Computed values

GaSb (gallium(III) antimonide) (P42/mnm); HSE06; theoretical energy band gap 0.72 eV [experiment: GaSb (zincblende, F-43m): band gap 0.75 eV (300 K)]
Ti-Cu-Zn-Sn compound TiCuZnSn (Pmmm); vdW-DF-C09; theoretical energy band gap 0.00 eV
AlGaSe5 (aluminum gallium selenide) (I-4), at 2 GPa; PBEsol; theoretical energy band gap 1.58 eV
cadmium silicon diphosphide chalcopyrite; HSE06; theoretical energy band gap 2.03 eV [experiment: band gap 2.2 eV (chalcopyrite, 298 K)]
BaAg2SeTe (P3m1); r²SCAN+D3(BJ); theoretical energy band gap 0.88 eV
AgGaSiSe4 (I-4); HSE06; theoretical energy band gap 2.60 eV [experiment: AgGaSiSe4 (orthorhombic): band gap 2.63 eV]
Hf-Sc-Cu compound HfScCu (I4mm), at the lattice parameters of HfTiCu; TM; theoretical energy band gap 0.00 eV
infinite-layer SrCuO2 (P4/mmm), [100] axis strained by +2.25%, remaining dimensions unchanged; HSE06; theoretical energy band gap 0.00 eV [experiment: unstrained SrCuO2 (Cmcm): band gap 1.42 eV (single crystal, 300 K, polarized absorption)]
Pb2GeTe2F2 (P-4m2); HSE06; theoretical energy band gap 0.30 eV
TaMoSe2Te2 (P3m1), biaxially strained by -0.8% in the (0001) plane; HSE06; theoretical energy band gap 0.00 eV
Li3TaSe2Te2 (Cmm2), -0.75% uniaxial strain along [010]; DD-r²SCANH; theoretical energy band gap 3.80 eV
SnP3 (tin triphosphide) (R-3m); PBEsol+D3(BJ); theoretical energy band gap 0.00 eV
GaAlNP (P3m1); HISS; theoretical energy band gap 0.56 eV
BaPdZnAs2 (barium palladium zinc arsenide) (I-4m2); HSE06; theoretical energy band gap 0.00 eV
TiZrCN (R3m), at the lattice parameters of HfZrCN; HSE06; theoretical energy band gap 0.00 eV
TaHf3C4 (tantalum hafnium carbide) (Pm-3m); HSE03; theoretical energy band gap 0.00 eV
Zr4Ta3TiGe4 (zirconium tantalum titanium germanide) (I-42m); LDA; theoretical energy band gap 0.00 eV
Cu2InAlTe4 (copper indium aluminum telluride) (I-4); HSE06; theoretical energy band gap 1.50 eV
Lu2O2S (lutetium oxysulphide) (P-3m1), at the lattice parameters of Sc2O2S; HSE06; theoretical energy band gap 4.43 eV [experiment: unstrained Lu2O2S (P-3m1): band gap 4.48 eV (powder, diffuse reflectance)]
Zr3Ga5 (Pmmm), on the lattice of Ti3Ga5; HSE06; theoretical energy band gap 0.00 eV
AsFCl2 (Cm), at 1.5 GPa; DD-RSH-CAM; theoretical energy band gap 5.54 eV
Ti-Mn-Pd compound Ti3Mn2Pd (P4/mmm), at the lattice parameters of Hf3Mn2Pd; r²SCAN-L; theoretical energy band gap 0.00 eV
Ag-Au-Sn compound AgAuSn8 (C222), +2% (100) biaxial strain, out-of-plane dimension fixed; HSE06; theoretical energy band gap 0.00 eV
RuWN (Imma); HSE06; theoretical energy band gap 0.00 eV
NaCl-type barium monotelluride; B1WC; theoretical energy band gap 2.42 eV
RhRu (Pm-3m), on the lattice of RhAl; HSE06; theoretical energy band gap 0.00 eV
Hf-Cu-Ni-Al compound HfCuNiAl (F-43m); MS-PBEl; theoretical energy band gap 0.00 eV
IrNiSi2 (iridium nickel silicide) (Pmm2); vdW-DF2; theoretical energy band gap 0.00 eV
Au-Sn compound Au8Sn (I4/mmm), at the lattice parameters of Pt8Sn; r2SCAN; theoretical energy band gap 0.00 eV
Ba2N2F (C2/c), -1% biaxial strain in the (001) plane; rev-vdW-DF2; theoretical energy band gap 0.00 eV
KLa2NbO6 (C2/m), -2% biaxial strain in the (001) plane; r2SCAN; theoretical energy band gap 4.16 eV
wurtzite magnesium telluride (P63mc); vdW-DF3-opt2; theoretical energy band gap 2.40 eV [experiment: band gap 3.49 eV (β, wurtzite, direct)]